Simulation summary

Q: What does r²SCAN+U give for orthorhombic Ni(HCO3)2 (Pbca)?
A: The heat of formation is -1.34 eV per atom.

Task: estimate the r²SCAN+rVV10 result for KCuIn2Se4 (I-42m).
Answer: heat of formation -0.66 eV per atom

Task: estimate the r2SCAN meta-GGA result for trigonal nickel platinum silicide (NiPt2Si6) (P-3m1).
Answer: heat of formation -0.38 eV per atom

Task: estimate the r2SCAN meta-GGA result for tetragonal manganese boride (Mn3B) (P42/n).
Answer: heat of formation -0.17 eV per atom

Task: estimate the r²SCAN+U result for rhombohedral iron titanium oxide (Fe8TiO14) (R3).
Answer: heat of formation -1.88 eV per atom

Q: What does HSE06+D3 give for monoclinic antimony selenide (C2/m)?
A: The heat of formation is -0.26 eV per atom.
In experiments on Sb2Se3 (Pnma), the formation enthalpy is -127.9 kJ/mol, or -0.2651 eV/atom (powder, 298.15 K, direct-synthesis block calorimetry).

Task: estimate the r2SCAN meta-GGA result for orthorhombic zirconium oxide (Zr2O) (Imma).
Answer: heat of formation -1.92 eV per atom

Q: What does r²SCAN+rVV10 give for GdAg12Cd12Ga11Te36 (Cm)?
A: The heat of formation is -0.38 eV per atom.

Q: What does r2SCAN meta-GGA give for orthorhombic magnesium indium nitride (Mg2InN) (Cmcm)?
A: The heat of formation is -0.56 eV per atom.

Q: What does r2SCAN meta-GGA give for SmNiGe (Pnma)?
A: The heat of formation is -0.78 eV per atom.

Task: estimate the r2SCAN meta-GGA result for orthorhombic hafnium molybdenum nitride (HfMo2N4) (Pnnm).
Answer: heat of formation -1.10 eV per atom

Q: What does r2SCAN meta-GGA give for tetragonal lead magnesium oxide (PbMg2O4) (P4122)?
A: The heat of formation is -2.11 eV per atom.